DFT results

| formula | symmetry | measured | theory | remark | result |
|---|---|---|---|---|---|
| PtSn4 | P4/nbm | PtSn4 (orthorhombic PtSn4-type, Ccce): Debye temperature = 210 K (single crystal, calorimetric, specific heat) | r2SCAN meta-GGA | metallic, and in good metals electrons carry most of the heat | Pugh's ductility index (B/G) 3.07; compressional wave velocity 3.28 km/s; shear wave velocity 1.56 km/s; average elastic wave velocity v$_m$ 1.76 km/s; characteristic Debye temperature Θ 181 K; minimum phonon thermal conductivity 0.43 W/m-K |
| H$_6$IrK$_2$Na | #225 | - | r2SCAN shifted to the HSE06 gap + SOC | - | n$_∞$ 1.83; ε$_{inf}$ 3.34; refractive index n (λ = 589 nm) 1.87; Abbe's number 27; lowest photon energy with direct absorption coefficient α$_{dir}$ ≥ 1 μm⁻¹ 4.82 eV; calculated E$_{onset}$ − E$_g$ 1.26 eV |
| La4NS3 | Cmmm | - | r2SCAN meta-GGA | - | wavelength of the reflectance dip 540 nm; R$_{min}$ at the reflectivity dip 7 % |
| Ce4ThN5H4 | I-4 | - | r2SCAN meta-GGA | - | ΔH$_f$ -1.30 eV atom⁻¹ |